DFT results

Crystal	Symmetry	System	measured	Method	Result
Zn2Sc2O5	R3m	-	-	r2SCAN	crystallographic density D_x 4.55 g/cc; energy above the lowest-energy combination of other phases 106 meV/atom; cohesive energy per atom 5.57 eV per atom
V₂MnO₄	I4₁/amd, tetragonal	-	V2MnO4 (Fd-3m): ordered moment = 4.2 μB (for Mn, roughly, at 5 K, by neutron diffraction, on a powder); V2MnO4 (spinel, Fd-3m): saturation moment per atom = 0.293 μB (4 K)	r2SCAN	largest atomic magnetic moment 3.90 μ_B; saturation magnetic polarisation J_s 0.15 T
In₄PtLi	I4/mcm, tetragonal	-	-	r2SCAN+rVV10	atomic volume 20.8 Å³/atom
Sc2BiSe	R-3m	(10-14) surface	-	r2SCAN	r2SCAN molecular adsorption energy of NH₃ -1.04 eV
Sc2Co5B4	Fmmm	-	-	r2SCAN	crystallographic density D_x 6.25 g/cc; energy above the lowest-energy combination of other phases 32 meV/atom; cohesive energy per atom 5.61 eV per atom; DOS at the Fermi level 0.38 per eV per atom
TaRuB	Pmma	(201) surface	-	r2SCAN	E_vac − E_F 4.60 eV
Sn₉Be₇As₁₆	I4̄, tetragonal	-	-	r2SCANh	crystallographic density D_x 5.26 g/cc
Li3PS4	I-42m	-	-	HSE06+D3	atomic volume 18.2 Å³/atom
AlCo₄Fe	C2/m, monoclinic	-	-	r2SCAN	crystallographic density D_x 7.72 g/cc; energy above the lowest-energy combination of other phases 58 meV/atom; cohesive energy per atom 4.73 eV per atom; DOS at the Fermi level 0.73 per eV per atom
tin(II) sulfide (SnS)	Pnma, orthorhombic	temperature: 300, carriers: holes, doping: 19	band gap = 1.1 eV (orthorhombic, approximate)	r2SCAN's bands with HSE06+D3's correction to the gap (with spin-orbit coupling)	theoretical E_g^SOC 0.90 eV
InRbTe₂	I4/mcm, tetragonal	-	-	HSE06	theoretical electronic band gap 1.84 eV
Mg32GeC15	Im-3m	-	-	r2SCANh	atomic volume 13.7 Å³/atom